r2SCAN+rVV10 gives SbSe$_2$ (#36) a density of 5.80 g/cm³, an energy above competing phases of 16 meV/atom and a cohesive energy of 2.96 eV/atom. r2SCAN meta-GGA gives Na$_2$GeO$_3$ (#36) a lattice thermal conductivity along a at 300 K by the Boltzmann equation in r2SCAN of 4.30 W/(m K), a lattice thermal conductivity along b at 300 K by the Boltzmann equation in r2SCAN of 4.51 W/(m K), a lattice thermal conductivity along c at 300 K by the Boltzmann equation in r2SCAN of 6.18 W/(m K), a free path beyond which half of the heat is carried at 300 K by the Boltzmann equation in r2SCAN of 24.2 nm, a mean lattice thermal conductivity with one isotope of each element at 300 K by the Boltzmann equation in r2SCAN of 5.02 W/(m K) and a share of the heat-carrying phonons' scattering that is by four-phonon collisions at 300 K by the Boltzmann equation in r2SCAN of 10.1 %. HSE06 hybrid DFT gives BaW2O6 (C2/m) a net moment of 0.0 μB per atom. r2SCAN meta-GGA predicts that Sc2O (P-3m1) has a bulk modulus of 112 GPa. r2SCAN+rVV10 predicts that orthorhombic CaGeO$_3$ perovskite has an energy of formation of -2.6 eV per atom. When CaGeO3 (P-1) is measured, the formation enthalpy is -1280 kJ/mol (298 K, thermochemical tables). r2SCAN meta-GGA predicts that the (10-11) surface of 9R Li (R-3m) has a work function of 3.1 eV. Measurements on Li (phase not stated) find a work function of 2.9 eV (polycrystal, not well substantiated, field emission). r2SCAN with the coupling to phonons predicts that Ti2Zn3Al3 (P4mm) (spin-orbit: if heavy) has a Sommerfeld coefficient γ in r2SCAN, with any correction for spin-orbit coupling of 7.35 mJ/(mol K²). r2SCAN+DMFT at 600 K with a fixed double counting gives Fe$_4$Ni$_{15}$Ge (#123) a resistivity's change with a tenth of the assumed scattering rate of 18 % and a paramagnet's electronic thermal conductivity at 600 K by DMFT of 16.5 W/(m K). Boltzmann equation in the hybrid HSE06 predicts that Ga$_4$Al$_2$O$_9$ (#12) (temperature: 300) has a mean lattice thermal conductivity in HSE06 at 300 K of 15.04 W/(m K), a lattice thermal conductivity in its worst direction at 300 K by the Boltzmann equation in HSE06 of 13.19 W/(m K), a ratio of the best direction's lattice thermal conductivity to the worst's at 300 K by the Boltzmann equation in HSE06 of 1.26, a mean width of the phonons, as a share of their frequency, at 300 K by the Boltzmann equation in HSE06 of 1.13 % and a share of the lattice thermal conductivity that is tunnelling between modes at 300 K by the Boltzmann equation in HSE06 of 3.77 %. r2SCAN meta-GGA gives the (100) Co$_2$O$_3$ surface (#60) (spin-unpolarized) a surface energy of 1.6 J/m². r2SCAN meta-GGA predicts that HgCdSeS (#160) has a net moment of 0.0 μB per atom. r2SCAN with the gap of HSE06, with independent particles gives SrV$_2$O$_5$ (#59) a film's extinction coefficient k at 193 nm of 0.14 and a film's refractive index n at 193 nm of 2.54. Boltzmann equation in r2SCAN predicts that Al$_8$SiO$_{14}$ (#8) (temperature: 300) has a mean lattice thermal conductivity in r2SCAN at 300 K of 16.81 W/(m K), a lattice thermal conductivity in its worst direction at 300 K by the Boltzmann equation in r2SCAN of 9.58 W/(m K), a ratio of the best direction's lattice thermal conductivity to the worst's at 300 K by the Boltzmann equation in r2SCAN of 3.18, a mean width of the phonons, as a share of their frequency, at 300 K by the Boltzmann equation in r2SCAN of 0.90 % and a share of the lattice thermal conductivity that is tunnelling between modes at 300 K by the Boltzmann equation in r2SCAN of 4.00 %. r2SCAN meta-GGA gives the (01$\bar{1}$4) Rh$_2$Ag surface (#164) a work function of 4.5 eV. HSE06 hybrid DFT predicts that BaMnTeO6 (P312) (remark: without scattering by spins) has a lattice thermal conductivity along a at 300 K by the Boltzmann equation in HSE06 of 10.04 W/(m K), a lattice thermal conductivity along b at 300 K by the Boltzmann equation in HSE06 of 10.04 W/(m K), a lattice thermal conductivity along c at 300 K by the Boltzmann equation in HSE06 of 4.40 W/(m K), a mean lattice thermal conductivity with one isotope of each element at 300 K by the Boltzmann equation in HSE06 of 8.26 W/(m K) and a lattice thermal conductivity in its best direction at 300 K by the Boltzmann equation in HSE06 of 10.04 W/(m K). linear response in r2SCAN gives ScRuB$_2$ (#62) an electron-phonon coupling λ of 0.76.